Computed values

Within PBEsol, PbCdCu₂S₂Se₂ [Fmm2, No. 42] is found to have a V/N of 23 A^3/atom.
CdMg3STe3 [R3m] was studied in r2SCAN+rVV10, where its V/N equals 31 A^3/atom.
Experiment gives GeO2 (P42/mnm) a volume of 9.26 Å³/atom (diffraction). Within AM05, GeO2 [I41/amd] is found to have a V/N of 11 A^3/atom.
CoGe₂Al₆ [P6̄2m, No. 189] was studied in LDA, where its V/N equals 15 A^3/atom.
Ag₂ZnSiS₄ [Pmn2₁, No. 31] was studied in r²SCAN, where its V/N equals 21 A^3/atom.
Within GAM, Hg₇MgSSe₇ [P3m1, No. 156] is found to have a V/N of 32 A^3/atom.
ZnLa₂Ca₂ [Cmcm, No. 63] was studied in SevenNet-0 (machine-learned potential), where its V/N equals 34 A^3/atom.
SrClBr [R3̄m, No. 166] was studied in optB88-vdW, where its V/N equals 31 A^3/atom.
Within PBEsol, In₃AlP₃Bi [Cm, No. 8] is found to have a V/N of 27 A^3/atom.
Mg2SiGeSb4 [I-4] was studied in r²SCAN, where its V/N equals 31 A^3/atom.
Within PET-MAD-S 1.6 (machine-learned potential), GaZr₂P [R3̄m, No. 166] is found to have a V/N of 20 A^3/atom.
Within r2SCAN+SOC, Zn₂YSi [Amm2, No. 38] is found to have a V/N of 18 A^3/atom.